[r2SCAN] KNO₃ in P6₃22: ΔE_f = -1.03 eV atom⁻¹ [expt.: KNO3 (rhomb): formation enthalpy = -494.5 kJ/mol, or -1.025 eV/atom (298 K)]
[r2SCAN] Mg₂Ni₂H₃ in R3̄m: density = 4.45 g/cc, cohesive energy of the solid = 3.02 eV atom⁻¹, density of states at the Fermi level = 0.228 per eV per atom
[r2SCAN] Mg3Co2Ge3 in Cmcm: r.m.s. velocity on the Fermi surface = 4.00 10⁵ m/s
[r2SCAN] Hf₂Re₃N₂ in I4/mmm: mean atomic volume = 13.0 Å³/atom
[r2SCAN] Sc₃IrC₄ in Immm: calculated band gap = 0.00 eV
[r2SCAN] PtPb₄ in P4/nbm: mean atomic volume = 27.6 Å³/atom [expt.: volume = 26.55 Å³/atom (diffraction)]
[r²SCAN+rVV10] Mg₂Pd₃CuBi₃ in P3m1: density = 9.11 g/cc, decomposition energy (negative if stable) = 86 meV/atom, cohesive energy of the solid = 3.50 eV atom⁻¹, density of states at the Fermi level = 0.38 per eV per atom
[r2SCAN] Pt3B2 in R-3c, no spin: mean atomic volume = 12.3 Å³/atom
[r²SCAN+rVV10] InSe in C2/m: ΔE_f = -0.63 eV atom⁻¹ [expt.: InSe (phase not stated): formation enthalpy = -118 kJ/mol (powder, 298.15 K, uncertainty 13 kJ/mol, auxiliary data not documented, oxygen combustion calorimetry)]
[PBEsol] MgNi₂P₂ in I4/mmm: ρ(300 K) = 15.7 micro-ohm cm
[r²SCAN, of the electrons alone, at long wavelengths] Rb₂PdBr₄ in P4/mmm: optical birefringence = 0.203, RI = 1.715
[HSE06] LiPbLaSe₃ in Imm2: calculated minimum direct band gap = 2.50 eV
[r2SCAN] PmTaO₄ in C2/c: mean atomic volume = 13.1 Å³/atom
[r2SCAN] SrMg4Si in Cmcm: 300 K resistivity of 8-nm-wide square nanowires calculated with the r²SCAN functional = 18.5 micro-ohm cm
[r²SCAN+rVV10] β-ZrNCl, temperature: 300: Γ_4ph/Γ_total of heat-carrying phonons at 300 K (r2SCAN, BTE) = 6 %, MFP below which phonons contribute 50% of κ_lat at 300 K (r²SCAN, BTE) = 40.5 nm
[HSE06] AgC₄N₃ in Ima2: calculated minimum direct band gap = 4.80 eV
[r2SCAN] BaCdSbH in Pmn21: magnetic moment = 0.00 μB per atom
[r2SCAN] LaNi₂Al₅ in Immm: density = 4.78 g/cc, cohesive energy of the solid = 4.54 eV atom⁻¹, density of states at the Fermi level = 0.312 per eV per atom
[r2SCAN] Li2MgSi in F-43m: density = 1.71 g/cc, decomposition energy (negative if stable) = 18 meV/atom, cohesive energy of the solid = 2.65 eV atom⁻¹
[r²SCAN+rVV10] SrNb2WSe6 in P-6: ΔE_f = -1.18 eV atom⁻¹
[r²SCAN+rVV10] CdI2-type HfTe₂: density = 7.78 g/cc, decomposition energy (negative if stable) = -125 meV/atom, cohesive energy of the solid = 4.88 eV atom⁻¹, density of states at the Fermi level = 0.12 per eV per atom
[r2SCAN] CaHgIn₆ in Fm3̄m: mean atomic volume = 25.9 Å³/atom
[r²SCAN+rVV10, averaged at 300 K] PdGa₂Cl₆ in Fm3̄m: average hole effective mass = 2.11 m_e
[r2SCAN] Mg₆V₄O₁₃(AsO₄)₂ in C2/m: mean atomic volume = 12.0 Å³/atom